1. Sc₃InGaN₅ (space group Imm2), cadmium substituting for indium (Cd_In), substitution level 1/5: DFT (r2SCAN) a 3.165 Å, lattice parameter b 4.523 Å, lattice parameter c 15.80 Å, mean distance between the dopant and its 6 nearest neighbours 2.373 Å, volumetric strain based on volume per atom 0.240 %
2. ZnPb3S4 (space group P-1): PET-OMAD-S (machine-learned potential) mean atomic volume 23.2 Å³/atom
3. In2Al4Te5Se (space group Cm): MS-B86bl harmonic average of the effective mass of holes over crystal directions 0.762 mₑ
4. InNbO4 (space group P2/c), Na substituting for In, 1 in 4: vdW-DF-cx M_tot per cell 2 μ_B, highest spin magnetic moment among all atomic sites 0.399 μ_B
5. Ba2BiSbO6 (space group C2/m): DFT (PBEsol) mean atomic volume 15.6 Å³/atom; vs measured: volume 15.54 Å³/atom (diffraction)
6. MnGa₂O₄ (space group Fd3̄m): DFT (PBEsol) (remark: not the ground state) magnetic moment per atom 0.71 Bohr magnetons per atom
7. Y₂ScGaN (space group P4/mmm), neutral gallium-on-nitrogen antisite (Ga_N), 30-atom supercell, elemental reference states: r2SCAN+D3(BJ) defect formation energy 7.33 eV
8. (110)-oriented AuSn₄ surface (space group I4₁/a), 4.4 Å thick layer: DFT (PBEsol) (remark: doubtful) density of electronic states g(E) within roughly 0.2 eV on either side of the Fermi level 0.438 states/eV per atom
9. Nb₂VCN₂ (space group Pm): HSE12 density of electronic states g(E) within roughly 0.4 eV on either side of the Fermi level 0.313 states/eV per atom
10. YLuTa2O8 (space group C2), Mo substituting for Ta (site 1 of 2), 1 in 4: HSE06@PBE calculated largest spacing between adjacent energy levels near the Fermi level 2.655 eV, calculated HOMO-LUMO energy gap ΔE_HL 1.928 eV, M_tot per cell 1 μ_B, highest spin magnetic moment among all atomic sites 0.759 μ_B
11. LaNb2Al4 (space group I4/mmm), neutral La vacancy, 28-atom cell, from the pure elements: TM (remark: doubtful: it includes the strain energy of another functional's geometry) defect formation energy 3.57 eV
12. (100)-oriented Ti₂Pt₃Zn surface (space group C2/m), 8.2 Å thick layer: SOGGA calculated band-gap energy 0.00 eV
13. (112̄0)-oriented Cu₄GaTe₅ surface (space group R3m), 8.3 Å thick layer: optB88-vdW work function φ 5.07 eV
14. (112̄0)-oriented SrHgPb surface (space group P6₃mc), 10.0 Å thick layer: rev-vdW-DF2 CBM depth below vacuum 3.47 eV
15. (010)-oriented MnAl₂ surface (space group Fddd), 7.9 Å thick layer: PBEsol+DMFT long-time d-shell moment in the paramagnet (maximum over sites) 2.750 μ_B, largest unscreened (instantaneous) d-shell local moment 3.056 μ_B
16. Hf₃TiN₄ (space group C2/m), carbon substituting for nitrogen (C_N) (site 1 of 5), substitution level 1/24: DFT (PBEsol) substitutional energy 1.58 eV
17. (110)-oriented Zr₃ZnN surface (space group Cmcm), 6.4 Å thick layer: r2SCAN+rVV10 density of electronic states g(E) within roughly 0.2 eV on either side of the Fermi level 0.999 states/eV per atom
18. ScBiTe₃ (space group R3m): DFT (r2SCAN) (remark: doubtful: it includes the strain energy of another functional's geometry) heat of formation -0.83 eV atom⁻¹
19. (110)-oriented TaW₂Mo₈ surface (space group C2/m), 8.3 Å thick layer: hybrid DFT (HSE06) work function φ 4.11 eV
20. (0001)-oriented Sc₄RhNi₂ surface (space group R3̄m), 7.2 Å thick layer: DFT (r2SCAN) work function φ 2.65 eV
21. RhClI₂ (space group C2/m), atomically thin sheet, 1-layer: HSE06+D3 energy of cleavage 0.15 J m-2
22. Sc₃PdAl₃Si₂ (space group P6̄2m): DFT (PBEsol) (remark: without LO-TO splitting) highest optical phonon frequency at Γ 372 cm⁻¹
23. AlB₂P₃ (space group P3m1), neutral aluminum-on-phosphorus antisite (Al_P) (site 4 of 6), 36-atom simulation cell: DFT (r2SCAN) (remark: doubtful: the result may have an error that comes from the set-up or the analysis) average outward displacement of the defect's nearest neighbors 0.159 Å
24. RhIn₂S₄ (space group Imma), neutral vacancy on the indium sublattice (V_In) (4-fold site), 28-atom simulation cell: DFT (PBEsol) density of electronic states g(E) within roughly 0.4 eV on either side of the Fermi level 0.166 states/eV per atom